First-principles data

Calculations on Li8Fe4O11 (P1) with r2SCAN+U+rVV10, with HSE06's ε∞ yield a static dielectric constant κ of 15.7. With HSE06 hybrid DFT, we obtain for Ga2Si2O7 (P-1) a static dielectric constant κ of 8.0. With r2SCAN meta-GGA, we obtain for brannerite-type MgV2O6 (C2/m) a static dielectric constant κ of 14.2. With r2SCAN meta-GGA, we obtain for RbNaO (#129) a static dielectric constant κ of 12.5. With r2SCAN0, we obtain for Ba<sub>2</sub>O(SeO<sub>4</sub>) (#12) a static dielectric constant κ of 11.3. Calculations on Y2Zr2O7 (Fd-3m) with r2SCAN meta-GGA yield a static dielectric constant κ of 40.5. Calculations on geikielite (MgTiO<sub>3</sub>) (#148) with HSE06 hybrid DFT yield a static dielectric constant κ of 18.1. Measurements on MgTiO3 (R-3) find a static permittivity of 17 (ceramic, at 5 GHz). Calculations on wurtzite-stannite Cu<sub>2</sub>ZnSiS<sub>4</sub> with r2SCAN meta-GGA yield a static dielectric constant κ of 8.8. Calculations on GeV<sub>3</sub>O<sub>9</sub> (#130) with r2SCAN+U, with HSE06's ε∞ yield a static dielectric constant κ of 7.4. With r2SCAN0, we obtain for Ba<sub>2</sub>O(SO<sub>4</sub>) (#12) a static dielectric constant κ of 10.4. With HSEsol, we obtain for chalcopyrite MgSnAs<sub>2</sub> a static dielectric constant κ of 11.5. Calculations on Ca<sub>3</sub>FeGe<sub>2</sub>O<sub>8</sub> (#26) with r2SCAN+U, with HSE06's ε∞ yield a static dielectric constant κ of 9.0. With r2SCANh, we obtain for Ag<sub>2</sub>BeSiTe<sub>4</sub> (#82) a static dielectric constant κ of 9.9. With PBE0, we obtain for Cs6PbF8 (R-3) a static dielectric constant κ of 12.3. With r2SCAN, with HSE06's ε∞, we obtain for CuMoO<sub>4</sub>-III (#2) a static dielectric constant κ of 14.8. With r2SCANh, we obtain for Ruddlesden-Popper Ba2SnO4 (I4/mmm) a static dielectric constant κ of 16.8. Calculations on CaBi2Te4 (R-3m) with r2SCAN+rVV10 yield a static dielectric constant κ of 37.0. Calculations on ZnAlAsS (#29) with r2SCANh yield a static dielectric constant κ of 9.3. With r2SCAN meta-GGA, we obtain for GeSi<sub>2</sub>O<sub>6</sub> (#5) a static dielectric constant κ of 4.9. With r2SCAN, with HSE06's ε∞, we obtain for inverse trirutile Cr<sub>2</sub>WO<sub>6</sub> (#136) a static dielectric constant κ of 18.8. With r2SCANh, we obtain for K<sub>2</sub>W(O<sub>2</sub>)<sub>4</sub> (#167) a static dielectric constant κ of 7.1. Calculations on post-perovskite Fe<sub>2</sub>O<sub>3</sub> (#63) with r2SCAN+U, with HSE06's ε∞ yield a static dielectric constant κ of 40.7. When Fe2O3 (α, R-3c) is measured, the static permittivity is 25 (298 K). Calculations on Tl<sub>2</sub>SeBr<sub>2</sub>Cl<sub>4</sub> (#87) with HSEsol yield a static dielectric constant κ of 21.8. Calculations on GeO<sub>2</sub> (#217) with r2SCAN meta-GGA yield a static dielectric constant κ of 4.0. As measured, GeO2 (P42/mnm) has a static permittivity of 14.5 (single crystal, in the basal plane, infrared reflectance).